At the rigid-ion Morse (force field) level, Ba2SnGeO6 [P4/mmm] (2 + 2 superlattice) shows a volume of 13.0 Å³/atom.
According to GGA-PBE, BaF$_{4}$Sr [P4/nmm] (2/2 superlattice) (remark: doubtful) has a hole mass (harmonic mean over directions) of 3.987 m_e.
At the DFT-LDA level, Be$_{4}$Br$_{6}$ClI [Pm] (1/1 superlattice) shows a mean electron mass of 0.29 m_e.
According to GGA-PBE, HfO$_{8}$Si$_{2}$Ti [Cmmm] (1/1 superlattice) has a hole mass (harmonic mean over directions) of 1.866 m_e.
At the PBE+D3(BJ) level, otavite (cadmium(II) carbonate) (remark: doubtful: it includes the strain energy of another functional's geometry) shows an energy of formation of -1.36 eV/atom. When CdCO3 (R-3c) is measured, the formation enthalpy is -751.9 kJ/mol (hexagonal, 298 K).
According to r2SCAN meta-GGA, AgAsAuNa [Amm2] (1/1 superlattice) has a density of states within about 0.4 eV of the Fermi level of 0.099 states/eV per atom.
According to GGA-PBEsol, Si$_{2}$TiZr [P2$_{1}$/m] has a volume of 16.0 Å³/atom.
According to PBE+D3(BJ), a 2D form of BrClPt (bilayer, 180° twist, Br on top of Br) (remark: doubtful) has a work function of 5.22 eV.
At the DFT-LDA level, GeMg$_{2}$O$_{6}$Sn [Cm] (1/1 superlattice) (remark: doubtful: the gap is so narrow that the bands may be crossed or inverted) shows a theoretical band gap of 0.13 eV.
According to r2SCAN meta-GGA, Ge$_{2}$PdPt [Pmc2$_{1}$] (remark: doubtful: it includes the strain energy of another functional's geometry) has an energy of formation of -0.46 eV/atom.
According to GGA-PBE, cubic barium titanium oxide [Pm$\bar{3}$m] has a volume of 13.2 Å³/atom. In experiments on it, the volume is 13.14 Å³/atom (298 K, diffraction).
According to GGA-PBEsol, CoFePSSb$_{2}$ [Pm] (2/2 superlattice) has a mean distance from Co to its 6 nearest neighbours of 2.371 Å and a mean distance from Fe to its 6 nearest neighbours of 2.386 Å.
According to DFT-LDA, alpha-moly disilicide [I4/mmm] has a density of states within about 0.4 eV of the Fermi level of 0.124 states/eV per atom.
At the PBE+D3(BJ) level, a 2D form of GeI$_{2}$LaLu (bilayer, 180° twist, I on top of Ge) shows a lattice constant a of 4.274 Å, a mean distance to the nearest neighbour of 3.025 Å, a height between the outermost atoms of 17.79 Å and a spacing of the two layers' centres of 10.56 Å.
According to GGA-PBE, CuLiO$_{6}$Ta$_{2}$ [R32] (1/1 superlattice) (remark: doubtful) has a hole mass (harmonic mean over directions) of 3.559 m_e.
According to PBE+D3(BJ), a 2D form of BiSSbTe$_{2}$ has an energy of formation of -0.19 eV/atom.